Calculated properties

Compound  Space group  System  Theory  Remark  Result  measured
Bi2Al4O9  Pbam  neutral Al vacancy (6-fold site), 30-atom cell  PBE  doubtful: the moment doesn't fit the electron count, so bands are partly filled on this k-mesh  net spin moment of the cell 2.629 μB; largest spin moment on one atom 0.440 μB  -
orthorhombic Ca₂SnO₄  No. 55  -  PBE  -  calculated widest gap near the Fermi level 2.753 eV; calculated gap between filled and empty levels 2.753 eV  band gap = 5.05 eV
In2GaAs3  P3m1  (11-20) surface, 8.6 Å film  r2SCAN+D3(BJ)  -  ionization potential 5.2 eV  -
tistarite (Ti₂O₃)  -  -  SevenNet-l3i5 (machine-learned potential)  -  volume 11 Å³/atom  volume = 10.44 Å³/atom (diffraction)
monoclinic Sn₂SiGe₃  No. 8  (010) facet, H-capped slab of thickness 4.2 Å  PBEsol  -  electron affinity 3.2 eV  -
trigonal ordered W₀.₅Mo₀.₅Se₁.₇₅Te₀.₂₅  No. 156  Bi_Mo defect (next to 6 Se), 1 out of 6  PBE+D3(BJ)  -  lattice constant a 3.367 Å; lattice constant c 25.66 Å; mean distance from the doped site to its 6 nearest neighbours 2.827 Å; change in volume per atom 3.312 %  -
orthorhombic HfNbC₂  No. 59  -  LDA  -  density of states within about 0.2 eV of the Fermi level 0.318 states/eV per atom  -
Pd2SiGe  P21  -  r2SCAN  -  calculated band gap 0.0 eV  -
TiHf2NbO8  Pmmm  -  PBEsol  -  volume 12 Å³/atom  -
PdAu  R-3m  under +1% of biaxial strain in the (0001) plane ({111} on the underlying cubic axes)  LDA  doubtful  density of states within about 0.4 eV of the Fermi level 0.687 states/eV per atom  -
rhombohedral Mg₆AsP₂Br₃  No. 155  -  PBEsol  -  density 2.926 g/cm³; mean distance to the nearest neighbour 2.641 Å; lattice constant a 7.988 Å; lattice constant c 16.09 Å; mean distance from P to its 5 nearest neighbours 2.643 Å; mean distance from As to its 5 nearest neighbours 2.726 Å  -
In5AlP4As2  Cm  Sn substituting for In (site 5 of 5), 1 in 15  SevenNet-0 (machine-learned potential)  -  substitution energy 0.3 eV  -
hexagonal FePd  No. 187  (112̄0) facet, thickness t = 6.8 Å  PBE  -  work function 4.4 eV  -
wurtzite HgSe  P63mc  (11-20) surface, 4.4 Å film  PET-MAD-S 1.6+D3(BJ) (machine-learned potential)  -  surface energy 0.3 J/m2  -
cubic KP₂  No. 227  -  PBE  -  volume 20 Å³/atom  -
η2-AlCu  No. 12  V_Cu⁰ defect (site 2 of 3), 30-atom simulation cell  r2SCAN  doubtful  density of states within about 0.4 eV of the Fermi level 0.191 states/eV per atom  -